Computed values

Formula, Space group, System, Functional, Remark, Result, observed
rock-salt LaN, Fm-3m, -, MS2, -, energy of formation -1.35 eV/atom, "formation enthalpy = -303.3 kJ/mol, or -1.572 eV/atom (298 K, Barin thermochemical tables)"
orthorhombic Pd-Ga compound Pd₂Ga, "Pnma, No. 62", -, revTPSS, -, energy of formation -0.70 eV/atom, "formation enthalpy = -193.2 kJ/mol (powder, direct synthesis calorimetry)"
zircon-type NdVO₄, -, -, B3LYP, -, lattice constant a 7.417 Å; lattice constant c 6.481 Å, "a = 7.329, c = 6.436 Å (zircon)"
rhombohedral LaAlO₃, "R3̄c, No. 167", -, LAK, -, bulk modulus 196 GPa, bulk modulus = 190 GPa
Re2O7, P212121, -, r2SCAN, -, cohesive energy 5.53 eV per atom, "cohesive energy = 5.2299 eV per atom (rhombic, 0 K)"
tetragonal lanthanum boride LaB₄, "P4/mbm, No. 127", -, PBEsol, -, volume 11.0 Å³/atom, volume = 11.21 Å³/atom (diffraction)
chalcopyrite MnGeP₂, -, -, r2SCAN, -, energy of formation -0.27 eV/atom, -
FeGe(OH)6, P1, -, MS2, -, net moment 0.00 μB/atom, -
orthorhombic Li₂GeO₃, "Cmc2₁, No. 36", -, PBEsol, the highest of several in any direction, LO phonon at Γ 875 cm⁻¹, -
orthorhombic barium yttrium gallium telluride Ba₂YGaTe₅, "Cmc2₁, No. 36", at the r2SCAN+rVV10 geometry, evGW0, -, computed band gap 1.60 eV, "band gap = 1.08 eV (powder, diffuse reflectance)"
trippkeite CuAs₂O₄, -, -, optB86b-vdW, -, lattice constant a 8.652 Å; lattice constant c 5.588 Å, "a = 8.57 Å (trippkeite, X-ray powder diffraction)"
szomolnokite (FeSO₄·H₂O), -, -, vdW-DF-cx, -, spin moment of Fe 3.33 μB, -
tetragonal barium gallium tin selenide Ba₄Ga₄SnSe₁₂, "P4̄2₁c, No. 114", -, revPBE, -, energy of formation -1.16 eV/atom, -
CdSc2S4, Fd-3m, -, r2SCAN0, -, computed least direct gap 2.93 eV, band gap = 2.3 eV (spinel)
tetragonal cerium ruthenium silicide CeRu₂Si₂, "I4/mmm, No. 139", -, MS2, -, spin moment of Ce 0.80 μB, -
olivine Co₂SiO₄, -, -, rVV10, -, energy of formation -1.68 eV/atom, "formation enthalpy = -353 kcal/mol, or -2.19 eV/atom (single crystal, 298 K)"
Heusler Ru2TiSn, Fm-3m, -, OFR2, -, volume 15.1 Å³/atom, -
monoclinic Na₂In₂GeSe₆, "Cc, No. 9", -, RPBE, -, lattice constant a 13.093 Å; lattice constant b 8.611 Å; lattice constant c 13.367 Å; cell angle β 108.04 degrees, -
Cr3Si, Pm-3n, -, revPBE, -, lattice constant a 4.533 Å, a = 4.55 Å (Cr3Si type (A15))
LiNiPO4, Pnma, -, PBE, -, lattice constant a 10.113 Å; lattice constant b 5.920 Å; lattice constant c 4.722 Å, "a = 10.036, b = 5.856, c = 4.676 Å (powder X-ray diffraction, on the paper's own axes)"
chalcopyrite CuAlSe₂, "I4̄2d, No. 122", r2SCAN-optimized structure, DD-RSH-CAM with spin-orbit coupling, -, computed least direct gap 2.97 eV, "band gap = 2.7 eV (chalcopyrite, direct)"
C54 TiSi₂, "Fddd, No. 70", -, r2SCAN, -, cohesive energy 5.20 eV per atom, -
melilite-type Ca₂MgSi₂O₇, -, -, r2SCAN, -, elastic constant C33 164 GPa; elastic constant C44 28.6 GPa; elastic constant C66 63.5 GPa, "C33 = 151 GPa (295 K, piezoelectric resonance), C44 = 30 GPa (295 K, piezoelectric resonance), C66 = 54 GPa (295 K, piezoelectric resonance)"
rhombohedral neodymium aluminum oxide NdAlO₃, "R3̄c, No. 167", -, revPBE, -, energy of formation -3.04 eV/atom, "formation enthalpy = -1794.1 kJ/mol (perovskite, 298 K)"
C-type Sc₂O₃, -, -, r2SCAN+D4, -, lattice constant a 9.810 Å, a = 9.845 Å (cubic)
Ca2ZnSi2O7, P-421m, -, r2SCANh, -, volume 12.6 Å³/atom, volume = 12.80 Å³/atom (diffraction)
CeIn3, Pm-3m, -, revPBE+D3, -, spin moment of Ce 0.72 μB, "ordered moment = 0.65 μB (AuCu3 type, for Ce)"
pyrite-type MnSe₂, -, -, revTPSS, -, computed band gap 0.15 eV, -
NaNO2, Imm2, -, B3LYP, -, energy of formation -0.88 eV/atom, formation enthalpy = -358.65 kJ/mol (298 K)
cubic potassium osmium oxide KOs₂O₆, "Fd3̄m, No. 227", -, SCAN, -, computed band gap 0.00 eV, "band gap = 0 eV (a metal, no gap)"
blue gold (AuIn₂), -, -, B3LYP, -, lattice constant a 6.800 Å, a = 6.51 Å (CaF2 type)
monoclinic potassium copper sulfide KCu₃S₂, "C2/m, No. 12", -, r2SCAN0, -, energy of formation -0.70 eV/atom, -